crystal	space group	case	expt.	functional	result
(100) tetragonal BaCdFSb surface	#129	film 4.6 angstroms in thickness	-	rev-vdW-DF2	ionisation energy 3.87 eV
tetragonal Al4Sr	#139	Y_{Sr}, 1-in-5 replacement	-	AM05	D(E) averaged from about 0.4 eV below to about 0.4 eV above EF 0.370 states/eV per atom
hexagonal molybdenum monophosphide	-	-	a = 3.226 Å (WC-type hexagonal, single crystal, 300 K, single-crystal X-ray diffraction), density = 7.34 g/cm³	DFT (PBEsol)	a 3.205 Å; unit-cell parameter c 3.172 Å; mass density 7.470 g/cc; avg. NN distance rNN 2.437 Å; shortest interatomic distance 2.437 Å
ZrTiC2	R-3m	P substituting for C, 12.5% P	-	DFT (PBE)	D(E) averaged from about 0.4 eV below to about 0.4 eV above EF 0.217 states/eV per atom